Computed values

| formula | space group | case | observed | method | volume [Å³/atom] |
|---|---|---|---|---|---|
| CuAl₇ | C2/m, no. 12 | -3.6% (001) biaxial strain | - | EAM (force field) | 15 |
| SnS | P6̄m2, no. 187 | - | SnS (Pnma): volume = 24.54 Å³/atom (diffraction) | r2SCAN meta-GGA | 24 |
| Li₃SeS₂ | P4/mmm, no. 123 | under an applied pressure of 20 GPa | - | DFT (PBEsol) | 12 |
| CuTaS3 | Pnma | - | volume = 19.80 Å³/atom (diffraction) | DFT (PBEsol) | 19 |
| PbSiCSn | R3m, no. 160 | under an applied pressure of 4.5 GPa | - | DFT-LDA | 19 |
| rock-salt LiF | - | under an applied pressure of 6 GPa | LiF (Fm-3m) at ambient pressure: volume = 8.17 Å³/atom (diffraction) | SevenNet-l3i5 (machine-learned potential) | 8 |
| Na2MgSn | P63/mmc | +2% uniaxial strain along [0001] | unstrained Na2MgSn (P63/mmc): volume = 27.85 Å³/atom (293 K, diffraction) | WC | 28 |
| TiIrSi | Pnma | +3.6% uniaxial strain along [010] | - | DFT (PBEsol) | 14 |
| NbWAl₆ | P4/mmm, no. 123 | - | - | DFT (PBEsol) | 15 |
| Cs₂Pb₂Cl₃Br₃ | P4mm, no. 99 | under an applied pressure of 2 GPa | - | DFT (PBEsol) | 35 |
| YAlN2 | P-4m2 | - | - | PET-MAD-S 1.6 (machine-learned potential) | 14 |
| NiCu2Al | P2/m | +3.6% biaxial strain in the (010) plane | - | DFT-LDA | 12 |
| Sm₂NbVO₈ | I4̄, no. 82 | - | - | DFT (PBEsol) | 13 |
| W3MoS7Se | P3m1 | +1% biaxial strain in the (0001) plane | - | GFN1-xTB (tight binding) | 18 |
| PdTaNbSe₆ | Cm, no. 8 | +1.5% (001) biaxial strain | - | rVV10 | 24 |
| Cd₆SeTe₅ | P3m1, no. 156 | - | - | Stillinger-Weber (force field) | 33 |
| Be₂Zn₂SeSTe₂ | P3m1, no. 156 | - | - | PET-OMAD-S (machine-learned potential) | 22 |
| MgO | P4₂/mnm, no. 136 | +1% axial strain in the [001] direction | unstrained MgO (Fm-3m): volume = 9.28 Å³/atom (77 K, diffraction) | DFT (PBEsol) | 12 |
| Sc₃InN₄ | R3̄m, no. 166 | -1% (0001) biaxial strain | - | PET-OMAD-S+D3(BJ) (machine-learned potential) | 11 |
| open-framework Si (Si24) | - | - | Si (Fd-3m): volume = 20.02 Å³/atom (300 K, diffraction) | DFT-LDA | 21 |
| TaNbP₂ | Cc, no. 9 | - | - | PET-MAD-S 1.6+D3(BJ) (machine-learned potential) | 16 |
| Ga₆P₅As | P3m1, no. 156 | - | - | PBE+D3 | 21 |
| BaCuNiP2 | I-4m2 | - | - | MACE-MPA-0 (machine-learned potential) | 19 |
| AlSb | Pa3̄, no. 205 | - | AlSb (F-43m): volume = 28.86 Å³/atom (diffraction) | MACE-MPA-0 (machine-learned potential) | 28 |